DFT results

1. gold aluminum telluride (AuAlTe<sub>2</sub>) (space group P3m1), (11-20) facet, 6.6 Å film: PBEsol conduction band minimum below the vacuum level 4.7 eV
2. NbAsBr (space group Cm): MACE-MPA-0 (machine-learned potential) (remark: doubtful: it relaxed to a cell whose proportions differ from the given one's by over 8%) Voigt–Reuss–Hill shear modulus 17.56 GPa, isotropic Young's modulus in the Voigt–Reuss–Hill (VRH) scheme 45.02 GPa, highest Γ-point phonon frequency of the simulation cell 195.2 cm^-1
3. HfTaAlC (space group P-3m1), neutral Ta-on-Al antisite, 32-atom cell, from the pure elements: PET-OMAD-S (machine-learned potential) formation energy E<sub>f</sub> 1.4 eV
4. HfSnGeSiO<sub>8</sub> (space group P-1): B3LYP (remark: doubtful: it includes the strain energy of another functional's geometry) E<sub>mix</sub> (ref. Sn<sub>2</sub>GeSiO<sub>8</sub> and Hf<sub>2</sub>GeSiO<sub>8</sub>, both C2/m) 8.571 meV atom⁻¹
5. iron diantimonide, (010) thin film, about 13 Å thick, with As for the outermost Sb: PBEsol mean nearest-neighbour distance 2.433 Å, separation of the outermost nuclei along the surface normal 10.84 Å, minimum distance d<sub>min</sub> from a substitution site to any atom in the rest of the slab 2.279 Å
6. epsilon-gallium(II) selenide, free-standing 2D crystal, 1 layer: PBE0@PBE conduction band minimum below the vacuum level 3.1 eV [measured: GaSe (phase not stated): electron affinity 3.35 eV]
7. scandium aluminum nitride (Sc<sub>2</sub>AlN<sub>3</sub>) (space group C2/m), point defect Sr<sub>Sc</sub> (site 1 of 2), 6.25% Sr: PBE cell length a 9.783 Å, b lattice parameter 4.483 Å, cell length c 6.231 Å, average bond length at the dopant site (6 nearest neighbors) 2.396 Å, change in average atomic volume 2.414 %
8. Fe2PtNi (space group Pmmm), (110) surface, 6.4 Å film: PBE surface formation energy 1.9 J m⁻²
9. PbGeS3 (space group P21/c), sheet, 2 layers: rev-vdW-DF2 mean nearest-neighbour distance 2.334 Å, separation of the outermost nuclei along the surface normal 14.26 Å, mean interlayer distance 7.005 Å
10. Zr<sub>4</sub>CP<sub>4</sub>(100) surface (space group I4/mmm), 9.2 Å film: PBEsol mean nearest-neighbour distance 2.393 Å, film thickness t from the outermost nuclear positions 7.664 Å, minimum distance between any two atoms 2.043 Å
11. ordered Al<sub>0.75</sub>In<sub>0.25</sub>P<sub>0.25</sub>As<sub>0.75</sub> (space group Amm2): LDA calculated largest energy gap near the Fermi level 1.359 eV, calculated gap between the highest occupied and lowest unoccupied levels 1.359 eV
12. HfWO4 (space group Cmmm), Ta substituting for W, 1 in 4: WC electronic density of states near the Fermi level (within about 0.4 eV) 0.504 states/eV per atom
13. indium(III) antimonide, (100) thin film, about 12 Å thick: RPBE electron work function 4.0 eV
14. intermetallic NiCdZnSn(11-20) surface (space group P3m1), 6.3 Å film: PBE (remark: doubtful: it includes the strain energy of another functional's geometry) surface formation energy 0.7 J m⁻²
15. wurtzite AlN (space group P63mc), (11-20) surface, 7.8 Å film: MACE-MPA-0 (machine-learned potential) surface formation energy 2.1 J m⁻²
16. ordered BiI<sub>0.75</sub>Br<sub>0.25</sub> (space group Cm), point defect Si<sub>Bi</sub> (site 3 of 4), 1 in 12: B3LYP calculated gap between the highest occupied and lowest unoccupied levels 1.167 eV, net magnetic moment of the simulation cell (spin only) 1 μB, largest on-site spin moment 0.191 μB
17. HfMoN2 (space group Pnnm): PBEsol electronic density of states near the Fermi level (within about 0.2 eV) 0.424 states/eV per atom
18. NbW (space group Cmmm), (010) surface, 15.9 Å film: PBEsol (remark: doubtful: it includes the strain energy of another functional's geometry) surface formation energy 3.0 J m⁻²
19. SrAgSeF(100) surface (space group P4/nmm), 10.5 Å film: GLLB-SC calculated smallest direct gap 2.100 eV
20. yttria(0001) surface (space group R-3c), 10.0 Å film: PET-OMAD-S+D3(BJ) (machine-learned potential) surface formation energy 1.9 J m⁻² [measured: Y2O3 (cubic, Ia-3): mean surface energy 1.66 J/m² (surface enthalpy)]
21. ordered GaP<sub>0.4</sub>As<sub>0.4</sub>Sb<sub>0.2</sub>(100) surface (space group I-4m2), 6.0 Å film: PBEsol calculated energy band gap 0.0 eV
22. vanadium cobalt silicide (VCoSi) (space group Pnma), (010) facet, 3.5 Å film: PBE electron work function 4.6 eV
23. ordered Cd<sub>0.75</sub>Zn<sub>0.25</sub>Se (space group Amm2): r2SCAN volume per atom 27 A^3/atom
24. hcp La (space group P63/mmc), (0001) surface, 15.2 Å film: r2SCAN+D3(BJ) calculated energy band gap 0.0 eV [measured: bulk La (Fm-3m): band gap 0 eV (a metal, no gap)]